Calculated properties

Formula  Space group  experimental value  Functional  Cell volume per atom [Å³/atom]
Y3Pd2Zn7  R-3m  -  DFT (r2SCAN)  17.9
Mg₂FeWO₆  P1, #1  -  r2SCAN+U  10.7
Pa₂O₅  C2/c, #15  -  DFT (r2SCAN)  16.5
Pd₅PbSb  P4/mmm, #123  -  DFT (r2SCAN)  17.9
Sr₂NbWN₅  Cmc2₁, #36  -  DFT (r2SCAN)  15.1
C₁₀H₁₅As₅Cu₂FeI₂  P1̄, #2  -  r2SCAN+rVV10  13.6
Y₂Ni₂Sn  Cmmm, #65  -  DFT (r2SCAN)  20.2
C₁₃H₂₃N₃O₃  P1, #1  volume 8.89 Å³/atom (293 K, diffraction)  r2SCAN+rVV10  8.2
TaNbAs4  Cm  -  DFT (r2SCAN)  18.1
Y₂RuIrIn  Imm2, #44  -  DFT (r2SCAN)  21.5
Mg30ZnTiO32  P4/mmm  -  r2SCAN+U  9.4
Cs₂HgI₄  P2₁/m, #11  Cs2HgI4 (P21): volume 50.80 Å³/atom (diffraction)  r2SCAN+rVV10  47.2
K₃TlTh₂Se₆  C2/m, #12  -  r2SCAN+rVV10  31.9
Ni₂Rh₅Ir₂  P1̄, #2  -  DFT (r2SCAN)  13.2
Gd3NiGa5  P-62m  -  DFT (r2SCAN)  19.6
TaSb₃S₈  R3̄m, #166  -  r2SCAN+rVV10  23.6
C₁₂H₂₂N₄  P1̄, #2  volume 8.26 Å³/atom (diffraction)  r2SCAN+rVV10  7.5
Zr₂IrCu  Fm3̄m, #225  -  DFT (r2SCAN)  17.6
Na2EuZnSb2  Pmc21  -  r2SCAN+rVV10  26.7
C₁₀H₁₆N₂O₄  P2₁, #4  -  r2SCAN+rVV10  8.7
NiAl₁₂  Im3̄, #204  -  DFT (r2SCAN)  15.9
SrCaCuGe₃  Fmmm, #69  -  DFT (r2SCAN)  22.7
PbO2  I41/amd  PbO2 (P42/mnm): volume 13.88 Å³/atom (diffraction)  DFT (r2SCAN)  16.0
Sr₃In₈Al₃  Immm, #71  -  DFT (r2SCAN)  26.3
Na2USb2S6  C2/m  -  r2SCAN+rVV10  24.7
C₁₆H₃₂N₆NiO₁₄  P1̄, #2  -  r2SCAN+rVV10  8.5
BaNi₈P₄  I4/m, #87  -  DFT (r2SCAN)  13.5
BaAg₂In  P6₃/mmc, #194  -  DFT (r2SCAN)  28.9
Fe3C-type Pt₃Si  -  -  DFT (r2SCAN)  14.8
C₁₁H₁₁ClO₃  P2₁, #4  -  r2SCAN+rVV10  9.9
SrPuBr₆  R3̄, #148  -  r2SCAN+U  36.4
Sc₂Sn₅  Pmmn, #59  -  DFT (r2SCAN)  24.2